## GeO2 (Ima2), -2% uniaxial strain along [100]
DFT-PBEsol results
V/N: 19 Å³/atom
experiment: unstrained GeO2 (P42/mnm): volume = 9.26 Å³/atom (diffraction)

## Ag2SiSe3 (P21/c), under uniaxial strain of -2.4% in the [010] direction
DFT (r2SCAN) results
V/N: 24 Å³/atom

## chalcopyrite CGSe (I-42d)
DFT (LDA) results
V/N: 21 Å³/atom
experiment: volume = 21.76 Å³/atom (293 K, diffraction)

## cubic antiperovskite SnCa3O, +1.5% biaxial strain parallel to (110)
DFT (r2SCAN) results
V/N: 23 Å³/atom
experiment: unstrained SnCa3O (Pm-3m): volume = 22.59 Å³/atom (diffraction)